{"compound": "Y2AsTe", "space_group": "R-3m", "method": "r2SCAN+rVV10", "bulk modulus [GPa]": 75}
{"compound": "Lu6WO12", "space_group": "R-3", "method": "HSE06", "calculated least direct gap [eV]": 4.42, "calculated band gap with spin-orbit coupling [eV]": 4.24}
{"compound": "ScMgIn", "space_group": "P63/mmc", "system": "(10-10) surface", "method": "r2SCAN", "surface energy [J/m²]": 1.1}
{"compound": "pyrochlore Nd2Zr2O7", "observed": "volume = 13.86 Å³/atom (diffraction)", "method": "r2SCAN+rVV10", "volume [Å³ per atom]": 14}
{"compound": "Sc6GeS3", "space_group": "P21/m", "method": "r2SCAN", "volume [Å³ per atom]": 20}
{"compound": "Ni7RhSi8", "space_group": "P-1", "method": "r2SCAN", "net moment [μB per atom]": 0.0}
{"compound": "Sr14Sn3As12", "space_group": "R3", "method": "r2SCAN+rVV10", "shear modulus [GPa]": 27, "Young's modulus [GPa]": 66}
{"compound": "orthorhombic perovskite CdHfO3", "method": "DD-RSH-CAM with spin-orbit coupling", "calculated band gap [eV]": 5.0}
{"compound": "HfTi4N5", "space_group": "I4/m", "method": "r2SCAN", "bulk modulus [GPa]": 285}
{"compound": "BaBPO5", "space_group": "P3_221", "method": "HSE06", "calculated least direct gap [eV]": 7.52, "calculated band gap with spin-orbit coupling [eV]": 7.52, "density [g/cm³]": 4.17, "energy above competing phases [meV/atom]": -19}
{"compound": "Ge3Te4(01-15)", "space_group": "R-3m", "method": "r2SCAN", "work function [eV]": 4.6}
{"compound": "Gd11BiAl20O48", "space_group": "F222", "method": "r2SCAN", "density [g/cm³]": 6.05, "energy above competing phases [meV/atom]": 5, "cohesive energy [eV/atom]": 6.62}